Simulation summary

According to PET-OMat-S (machine-learned potential), RuCo2PtSi8 [R3m, no. 160] has a volume of 14.3 Å^3/atom.
At the PBEsol level, Hf4ZrN5 [Immm, no. 71] (+1.5% isotropic strain within the (001) plane) shows a volume of 11.6 Å^3/atom.
At the PBEsol level, ScN [P63/mmc, no. 194] (starting prototype: NiAs) shows a volume of 11.5 Å^3/atom. In experiments on ScN (Fm-3m), the volume is 11.39 Å³/atom (diffraction).
At the PBE+D4 level, Sb2S3 [C2/m, no. 12] shows a volume of 23.8 Å^3/atom. As measured, Sb2S3 (Pnma) has a volume of 24.22 Å³/atom (128 K, diffraction).
At the r2SCAN level, InB2N2P [P3m1] shows a volume of 11.1 Å^3/atom.
At the rev-vdW-DF2 level, P2O3 [Fd-3m, no. 227] shows a volume of 16.6 Å^3/atom. In experiments on P2O3 (P21/m), the volume is 16.60 Å³/atom (diffraction).
According to GFN1-xTB (tight binding), In2Ga2AlP5 [R3m, no. 160] has a volume of 23.5 Å^3/atom.
At the SevenNet-l3i5 (machine-learned potential) level, anatase-type SnO2 shows a volume of 14.2 Å^3/atom. When SnO2 (P42/mnm) is measured, the volume is 11.92 Å³/atom (diffraction).
At the PBE level, HgMgTe2 [P63mc, no. 186] shows a volume of 35.6 Å^3/atom.
According to PBE, In3GaAs4 [Amm2, no. 38] (at 2 GPa) has a volume of 27.1 Å^3/atom.
At the PBE level, wurtzite MgO [P63mc, no. 186] shows a volume of 12.2 Å^3/atom. Experiment gives MgO (Fm-3m) a volume of 9.35 Å³/atom (300 K, diffraction).
According to LDA, hexagonal CdTe has a volume of 32.6 Å^3/atom. As measured, CdTe (F-43m) has a volume of 34.01 Å³/atom (diffraction).
At the GFN1-xTB (tight binding) level, GeSi2N4 [Pm, no. 6] (-1.6% isotropic strain within the (100) plane) shows a volume of 11.6 Å^3/atom.
According to Stillinger-Weber (force field), Zn7S2Se5 [R3m, no. 160] (ε_[0001] = +2.25%, uniaxial) has a volume of 22.1 Å^3/atom.
At the WC level, B2NAs [P-4m2, no. 115] (ε_[001] = -1.5%, uniaxial) shows a volume of 9.5 Å^3/atom.
According to SevenNet-l3i5 (machine-learned potential), TiN (ε_[001] = -1%, uniaxial) has a volume of 9.6 Å^3/atom. Experiment gives unstrained TiN (Fm-3m) a volume of 9.49 Å³/atom (diffraction).